Calculated properties

| Compound | Space group | System | Theory | Average volume per atom [Å^3/atom] | experimental value |
|---|---|---|---|---|---|
| eta-Sn$_4$Au | Ccce | -3% uniaxial strain along [100] | HSE06 | 25.1 | unstrained Sn4Au (Aea2): volume 24.84 Å³/atom (diffraction) |
| hexagonal AcCsTe$_2$ | P6$_3$/mmc | - | r2SCAN+D4+SOC | 45.9 | - |
| Ti4N | Cmmm | - | MACE-MPA-0 (machine-learned potential) | 14.5 | - |
| Mo | Cccm | - | HSE06 | 15.8 | Mo (Im-3m): volume 15.58 Å³/atom (diffraction) |
| monoclinic Ag$_6$AsPS$_8$ | Pm | -1.6% uniaxial strain along [100] | HSE06 | 22.4 | - |
| tetragonal GaAgGeSe$_4$ | I-4 | +2.4% uniaxial strain along [100] | SCAN+rVV10 | 25.0 | - |
| ScTaB4 | P6/mmm | - | PBEsol | 9.3 | - |
| rhombohedral ScY$_3$O$_6$ | R-3 | +2% uniaxial strain along [11-20] | r2SCAN+D3(BJ) | 14.1 | - |
| hexagonal GaInBP$_3$ | P6$_3$mc | -3% biaxial strain in the (0001) plane | r2SCAN+rVV10 | 17.9 | - |
| monoclinic PtBiIn$_3$ | Cm | - | HSE06 | 26.7 | - |
| Cs3Ag2Cl2Br3 | I4/mmm | - | CHGNet 0.3.0 (machine-learned potential) | 39.0 | - |
| trigonal Sr$_3$Bi$_2$ (tristrontium dibismuthide) | P-3m1 | - | SevenNet-0 (machine-learned potential) | 41.4 | - |